At the r²SCAN level, Heusler Co2MnSi (Fm-3m) shows a density of 7.66 g/cm³, an energy above competing phases of -122 meV/atom, a cohesive energy of 4.83 eV/atom and a states at Fermi level of 0.28 per eV per atom.

At the DD-RSH-CAM with spin-orbit coupling level, tetragonal BeIn2S4 (I-42m) shows a calculated band gap of 3.26 eV.

At the HSE06 level, vacancy-ordered double perovskite Rb2HfBr6 (Fm-3m) shows a calculated band gap of 4.27 eV.

At the r2SCAN+rVV10 level, Sr2SbI (R-3m) shows an energy of formation of -1.58 eV/atom.

According to r2SCAN+rVV10, rhombohedral Sr2BiCl (R-3m) has a net moment of 0.00 μB/atom.

At the DD-r2SCANH with spin-orbit coupling level, Zn2PN3 (Cmc21) shows a calculated band gap of 4.76 eV. Measurements on Zn2PN3 (Cmc21) find a band gap of 4.2 eV (powder, N K-edge X-ray emission and absorption spectroscopy).

According to DD-r2SCANH with spin-orbit coupling, rhombohedral NaBiSe2 (R-3m) has an excess of the least direct gap over the band gap by DD-r2SCANH of 0.08 eV.

At the r2SCAN+rVV10 level, rhombohedral ScInS2 (R-3m) shows an energy of formation of -1.51 eV/atom.

At the r²SCAN level, orthorhombic Rh5Ga2As (Pbam) shows a net moment of 0.00 μB/atom.

At the r2SCAN+rVV10 with independent particles and HSE06's gap level, rhombohedral Ca2BiCl (R-3m) (gap: HSE06, wavelength: 589, thickness: 500) shows an electronic permittivity by independent particles of 7.13.

According to r2SCAN+rVV10, vacancy-ordered double perovskite K2TiCl6 has a calculated band gap of 2.34 eV.

According to HSE06, K2PtCl6-type Rb2TiCl6 has a calculated least direct gap of 3.48 eV.